First-principles data

We ran r2SCAN meta-GGA on a Ga substitutional on Ir (Ga_{Ir}) in Ir₃V (Pm3̄m) (1 in 24) and found that its unit cell dimension a is 3.811 Å, its average of the 12 shortest interatomic distances from the doping site is 2.722 Å and its ΔV/V (per-atom volumes) is 0.123 %.
We ran GGA-PBEsol on CuCeGe (P6₃/mmc) and found that its unit cell dimension a is 4.199 Å and its c is 7.714 Å. Experiment gives CuCeGe (P63/mmc) a = 4.286, c = 7.928 Å (15 K, neutron powder diffraction).
We ran r²SCAN+D3(BJ) on a Lu substitutional on Zr (LuZr) in CdI2-type zirconium ditelluride (1 in 9) and found that its unit cell dimension a is 4.013 Å, its c is 6.675 Å, its average of the 6 shortest interatomic distances from the doping site is 2.970 Å and its ΔV/V (per-atom volumes) is 1.052 %.
We ran r2SCAN meta-GGA on an Os substitutional on Ir (OsIr) in IrCaO₄ (P2₁/c) (1 in 4) and found that its unit cell dimension a is 5.408 Å, its b-axis length is 5.139 Å, its c is 5.147 Å, its average of the 6 shortest interatomic distances from the doping site is 1.895 Å and its ΔV/V (per-atom volumes) is 0.470 %.
We ran r2SCAN meta-GGA on HfBeSi (P6₃/mmc) and found that its unit cell dimension a is 3.698 Å and its c is 7.099 Å.
We ran r2SCAN meta-GGA on a Ti substitutional on Mn (Ti_{Mn}) in Mn₄MoV (F4̄3m) (1 in 16) and found that its unit cell dimension a is 6.618 Å, its average of the 6 shortest interatomic distances from the doping site is 2.400 Å and its ΔV/V (per-atom volumes) is 1.948 %.
We ran r2SCAN meta-GGA on a vanadium substitutional on Mo (site 3 of 5) in ordered W₀.₃₇₅Mo₀.₆₂₅ (Pmm2) (1 in 20) and found that its unit cell dimension a is 3.151 Å, its b-axis length is 4.461 Å, its c is 8.917 Å, its average of the 8 shortest interatomic distances from the doping site is 2.715 Å and its ΔV/V (per-atom volumes) is -0.482 %.
We ran r2SCAN meta-GGA on a Cd substitutional on Sn (CdSn) in D019 SnTi₃ (1 in 6) and found that its unit cell dimension a is 5.882 Å, its c is 4.755 Å, its average of the 12 shortest interatomic distances from the doping site is 2.937 Å and its ΔV/V (per-atom volumes) is -0.111 %.
When AlIn₂As₃ (P3̄m1) is calculated with GGA-PBEsol, the unit cell dimension a is 3.913 Å, the c is 9.537 Å, the D_calc is 6.321 g/cm3, the average nearest-neighbour interatomic distance is 2.724 Å and the minimum nearest-neighbour distance is 2.645 Å.
We ran HSE06 hybrid DFT on CaHCl₂ (P1̄) and found that its unit cell dimension a is 4.131 Å, its b-axis length is 7.159 Å and its c is 9.226 Å.
When Al substituting for Ga (site 8 of 8) in Ga8As7Sb (P3m1) (4.17% Al) is calculated with r2SCAN meta-GGA, the unit cell dimension a is 4.035 Å, the c is 26.64 Å, the average of the 4 shortest interatomic distances from the doping site is 2.514 Å and the ΔV/V (per-atom volumes) is -0.044 %.
When a Co substitutional on Ni (CoNi) in NiZr₅Sb₃ (P6₃/mcm) (25% Co) is calculated with r2SCAN meta-GGA, the unit cell dimension a is 8.614 Å, the c is 5.788 Å, the average of the 8 shortest interatomic distances from the doping site is 2.658 Å and the ΔV/V (per-atom volumes) is 0.060 %.
When silver indium selenide (C2/m) is calculated with GGA-PBEsol, the unit cell dimension a is 6.829 Å, the b-axis length is 3.941 Å, the c is 6.838 Å, the D_calc is 7.285 g/cm3, the average nearest-neighbour interatomic distance is 2.787 Å and the mean bond length at the In site for 6-fold coordination is 2.790 Å. Experiment gives AgInSe2 (chalcopyrite, I-42d) a density of 5.81 g/cm³ (X-ray).
When ordered Sn₀.₂₅Si₀.₂₅Ge₀.₅ (P3m1) is calculated with r2SCAN meta-GGA, the unit cell dimension a is 4.091 Å and the c is 13.71 Å.
When ZrHfSi2Bi2 (P4mm) is calculated with r2SCAN meta-GGA, the unit cell dimension a is 3.820 Å, the c is 8.776 Å, the D_calc is 9.644 g/cm3, the average nearest-neighbour interatomic distance is 2.836 Å and the mean bond length at the Hf site for 9-fold coordination is 2.944 Å.
When Al substituting for Zn in Cs2ZnPo2 (C2/c) (1 in 6) is calculated with GGA-PBEsol, the unit cell dimension a is 10.77 Å, the b-axis length is 15.42 Å, the c is 7.324 Å, the average of the 4 shortest interatomic distances from the doping site is 2.849 Å and the ΔV/V (per-atom volumes) is 0.970 %.
When a Se substitutional on P (SeP) (8-fold site) in Pd₄Zr₃P₄ (Immm) (1 in 12) is calculated with r2SCAN meta-GGA, the unit cell dimension a is 3.643 Å, the b-axis length is 7.529 Å, the c is 12.99 Å, the average of the 2 shortest interatomic distances from the doping site is 2.527 Å and the ΔV/V (per-atom volumes) is 1.161 %.
We ran r2SCAN meta-GGA on a Pd substitutional on Si (PdSi) in Heusler FeCo₂Si (1 in 8) and found that its unit cell dimension a is 5.605 Å, its average of the 8 shortest interatomic distances from the doping site is 2.530 Å and its ΔV/V (per-atom volumes) is 0.389 %.
When an Au substitutional on Ag (AuAg) (site 3 of 4) in Cu₅Ag₄ (P3m1) (25% Au) is calculated with r2SCAN meta-GGA, the unit cell dimension a is 2.767 Å, the c is 19.45 Å, the average of the 12 shortest interatomic distances from the doping site is 2.742 Å and the ΔV/V (per-atom volumes) is 0.626 %.
We ran r2SCAN meta-GGA on AuMg₇ (Fm3̄m) and found that its unit cell dimension a is 8.716 Å.
When a Sb substitutional on Sn (SbSn) (site 1 of 2) in Sn₂PbMgTe₄ (P2/m) (1 in 8) is calculated with r2SCAN meta-GGA, the unit cell dimension a is 7.739 Å, the b-axis length is 4.468 Å, the c is 7.767 Å and the ΔV/V (per-atom volumes) is -0.150 %.
We ran r2SCAN meta-GGA on cobalt sulfarsenide (Pca2₁) and found that its unit cell dimension a is 5.561 Å, its b-axis length is 5.567 Å and its c is 5.555 Å. Experimentally, it has a = 5.6 Å (cobaltite, on the paper's own axes).
We ran r2SCAN meta-GGA on a Pd substitutional on Ag (PdAg) in AgSrBa₃ (Pm3̄m) (14.3% Pd) and found that its unit cell dimension a is 6.575 Å, its average of the 6 shortest interatomic distances from the doping site is 3.171 Å and its ΔV/V (per-atom volumes) is -1.370 %.
We ran r²SCAN+rVV10 on an As substitutional on S (AsS) (site 2 of 3) in W₃NbS₃Se₅ (Pm) (1 in 6) and found that its unit cell dimension a is 5.729 Å, its b-axis length is 3.308 Å, its average of the 3 shortest interatomic distances from the doping site is 2.545 Å and its ΔV/V (per-atom volumes) is 0.183 %.
When a S substitutional on Sb (SSb) in Ga₄GeSb₂Se (I4̄2m) (1 in 10) is calculated with r2SCAN meta-GGA, the unit cell dimension a is 5.924 Å, the c is 11.91 Å, the average of the 4 shortest interatomic distances from the doping site is 2.500 Å and the ΔV/V (per-atom volumes) is -0.719 %.
When Mo₂W₂TaSi₁₀ (I4/mmm) is calculated with r2SCAN meta-GGA, the unit cell dimension a is 3.216 Å and the c is 39.43 Å.
We ran r2SCAN meta-GGA on a Tl substitutional on Al (TlAl) in Al₂NiSr (Cmcm) (1 in 16) and found that its unit cell dimension a is 4.124 Å, its b-axis length is 11.37 Å, its c is 7.195 Å, its average of the 6 shortest interatomic distances from the doping site is 2.784 Å and its ΔV/V (per-atom volumes) is 0.985 %.
When Y6Zn5Sn (Immm) is calculated with r2SCAN meta-GGA, the unit cell dimension a is 5.087 Å, the b-axis length is 7.195 Å and the c is 15.30 Å.
We ran r2SCAN meta-GGA on a Hf substitutional on Ta (Hf_{Ta}) in TaVO₄ (I4₁md) (1 in 6) and found that its unit cell dimension a is 6.608 Å, its c is 6.068 Å, its average of the 6 shortest interatomic distances from the doping site is 2.075 Å and its ΔV/V (per-atom volumes) is 0.027 %.
We ran r2SCAN meta-GGA on a Sb substitutional on Te (SbTe) (site 1 of 5) in Ga₇Te₁₀ (R32) (1 in 20) and found that its unit cell dimension a is 14.64 Å, its c is 17.89 Å, its average of the 3 shortest interatomic distances from the doping site is 2.642 Å and its ΔV/V (per-atom volumes) is -0.135 %.
We ran GGA-PBEsol on Al₃Sc₃SiN₅ (Cm) (far pair) and found that its unit cell dimension a is 10.84 Å, its b-axis length is 6.542 Å, its c is 9.169 Å and its d_min(Si–Si) is 3.925 Å.
When a Pd substitutional on Pt (PdPt) in L12 AlPt₃ (1 in 24) is calculated with r2SCAN meta-GGA, the unit cell dimension a is 3.888 Å, the average of the 12 shortest interatomic distances from the doping site is 2.747 Å and the ΔV/V (per-atom volumes) is -0.061 %.